compound, symmetry, case, method, result, experimental value
V₄O₅, "I4/m, No. 87", "double counting: following, bands: r2scan, kelvin: 600", "r2SCAN+DMFT at 600 K, paramagnetic, with an assumed rate for phonons", "DMFT-calculated specific electrical resistance at 600 K 314 μΩ cm; S (DMFT, 600 K) 44 μV K⁻¹", -
zinc metasilicate (ZnSiO₃), "Pnma, No. 62", -, r²SCAN, calculated Eg^dir 4.65 eV, -
ordered ScSe₀.₇₅S₀.₂₅, "P3̄m1, No. 164", spin-orbit: if heavy, r²SCAN, "minimum eigenvalue of the electron-phonon resistivity tensor ρe-ph at 300 K 37.96 μΩ cm; electrical resistivity anisotropy ratio (max/min) 2.88; ρph(77 K) from Ziman's formula (r2SCAN, with any SOC correction) 6.36 μΩ cm; phonon-limited TCR at 300 K (r2SCAN, including any SOC correction) 0.373 % per K; r2SCAN Drude scattering time τ of electrons at 300 K, including any SOC correction 15.4 fs; plasma energy ħω_p calculated with r2SCAN, including any SOC shift 2.56 eV", -
Nd₄Ti₃O₁₂, "R3̄, No. 148", "temperature: 300, mass of: Nd, mass: 247.0", "Boltzmann equation in the hybrid HSE06, with Nd's mass set to 247", "off-diagonal share of the phonon thermal conductivity at 300 K in an HSE06 BTE calculation with the mass of one atomic species changed 35.06 %; 4ph share of the total scattering rate of heat-carrying phonons at 300 K (HSE06 phonon BTE, mass substitution on one element) 24.9 %; Λ50% of κL accumulation (300 K, BTE, HSE06, one element's mass changed) 5.7 nm; κL along a at 300 K (HSE06 BTE, one element's mass changed) 1.92 W/mK; b-axis lattice thermal conductivity κ_lat at 300 K with mass substitution on one element (HSE06, phonon BTE) 1.92 W/mK; lattice thermal conductivity along the c axis at 300 K (BTE, HSE06) with the atomic mass of one element altered 1.77 W/mK", -
Cs₂HgCd₃Te₅, "P1̄, No. 2", -, r²SCAN, magnetization M 0.00 μ_B/atom, -
tin(II) selenide (SnSe), "P6₃mc, No. 186", (101̄0) facet, r²SCAN, surface energy 0.09 J/m2, -
Sr₃Mg₂CdZn₃Sb₆, "Cm, No. 8", -, "r2SCAN with the gap of HSE06, with independent particles", extinction coefficient k of the film at 365 nm 2.41; refractive index n of the film at 365 nm 4.04, -
nickel selenate (NiSeO₄), "Cmcm, No. 63", -, r2SCAN+U, compression modulus 83 GPa, -
ScSbO₄, "Pnc2, No. 30", -, r²SCAN, "κ_lat along the a axis at 300 K from the phonon Boltzmann equation in r2SCAN 17.66 W/mK; lattice thermal conductivity along the b axis at 300 K (BTE, r2SCAN) 19.66 W/mK; c-axis lattice thermal conductivity at 300 K from the Boltzmann transport equation with r2SCAN 19.13 W/mK; Λ at κ_cum/κL = 0.5 (r2SCAN phonon BTE, 300 K) 72.6 nm; average lattice thermal conductivity κL at 300 K without isotope scattering (Boltzmann transport equation, r2SCAN) 18.90 W/mK; r2SCAN BTE 4ph share of heat-carrying phonon scattering at T = 300 K 2.1 %", -
CaSnTe₂ (111) surface, "C2/c, No. 15", -, r2SCAN+rVV10, surface energy 0.44 J/m2, -
nickel metavanadate (NiV₂O₆), "P2₁/c, No. 14", -, r2SCAN+U, calculated electronic band gap 2.04 eV, -
ZnGa₁₀Al₂As₂Se₁₃, "Cm, No. 8", -, r2SCAN+rVV10, E_exfol 19.5 meV/Å², -
BaHfTe3, Pnma, "temperature: 600, bands: hse06, carriers: electrons, doping: 19", "strained cells' levels (r2SCAN, without spin-orbit coupling)", electron deformation potential 1.7 eV, -
Ca2Y, P-3m1, -, r²SCAN, E_form 0.09 eV per atom, -
Pb₂Si₃O₆(TeO₃)₂, "P2₁3, No. 198", -, r²SCAN, compression modulus 63 GPa, -
Ba2Hg(BO3)2, Aea2, -, "r2SCAN0, of the electrons alone, at long wavelengths", birefringence δ 0.130; RI 1.654, -
CuSbTe2, C2/m, -, r2SCAN+rVV10, volume per atom 27.7 Å3/atom, -
HfTi₃N, "Pmn2₁, No. 31", -, r²SCAN, compression modulus 143 GPa, -
Tl₃InSe₄, "I4̄2m, No. 121", "temperature: 600, bands: hse06, carriers: electrons, doping: 19", phonons at Γ and the response to a field (r2SCAN+rVV10), DC dielectric constant specified in the AMSET settings 31.4; effective polar-optical-phonon (POP) energy 12 meV, -
CuZnSi, "P6₃/mmc, No. 194", -, r²SCAN, density 6.09 g/cc; energy relative to the most stable decomposition products 341 meV per atom; atomisation energy per atom 3.08 eV per atom; D(EF) 0.30 per eV per atom, -
alpha-PbO2-type stannic oxide, -, temperature: 300, r²SCAN, c-axis lattice thermal conductivity at 300 K from the Boltzmann transport equation with r2SCAN 31.25 W/mK, "SnO2 (P42/mnm): thermal conductivity = 98 W/(m K) (along c, 300 K)"
ordered SnTe₀.₂S₀.₈, "Cc, No. 9", "temperature: 600, bands: hse06, carriers: holes, doping: 19", r2SCAN's bands fitted to HSE06's (with spin-orbit coupling), HSE06+SOC band gap of the bands used 1.34 eV, -
Ta₅S₈, "P6₃/mmc, No. 194", -, r²SCAN, E_form -1.24 eV per atom, -
K₃BaMn₆Ga₂As₈ (112̄1) surface, "P3̄m1, No. 164", -, r²SCAN, surface energy 0.69 J/m2, -
ordered In₂Te₃.₅Se₁.₅, "P2/m, No. 10", -, G0W0 with spin-orbit coupling, calculated electronic band gap 1.21 eV, -
Ag₂NiTeO₆, "R3, No. 146", -, r2SCANh, volume per atom 12.3 Å3/atom, -
Ti5Cd4C3, R-3m, -, GGA-PBEsol, "minimum eigenvalue of the electron-phonon resistivity tensor ρe-ph at 300 K 11.78 μΩ cm; electrical resistivity anisotropy ratio (max/min) 4.74; phonon-limited electrical resistivity at 77 K from the Ziman formula 2.34 μΩ cm; relative temperature coefficient of the electron-phonon resistivity, d(ln ρ)/dT, at 300 K 0.397 % per K; Drude relaxation time at 300 K 17.8 fs; ħω_p (PBEsol) 4.14 eV", -
SrCd₂Sb₂, "P3̄m1, No. 164", -, r2SCAN+rVV10, volume per atom 30.2 Å3/atom, volume = 30.04 Å³/atom (diffraction)
Tl3InTeSe3, Cm, "temperature: 600, bands: hse06, carriers: electrons, doping: 19", phonons at Γ and the response to a field (r2SCAN+rVV10), effective polar-optical-phonon (POP) energy 11 meV, -
antiperovskite Sc₃InB, "Pm3̄m, No. 221", -, GGA-PBEsol, shear elastic modulus 57 GPa; modulus of elasticity in tension 140 GPa, -
Cs₂Au₃Br, "P3̄m1, No. 164", -, "r2SCAN, for the best-conducting or the mean polarisation", photon energy at which the interband ε2 reaches 1 for the best-conducting or the mean polarization 1.68 eV; lowest plasmon excitation energy (polarization-averaged or polarized along the best-conducting direction) 3.15 eV, -
Rh₃PbSn₂, "P6̄2m, No. 189", -, r²SCAN, shear elastic modulus 67 GPa; modulus of elasticity in tension 174 GPa, -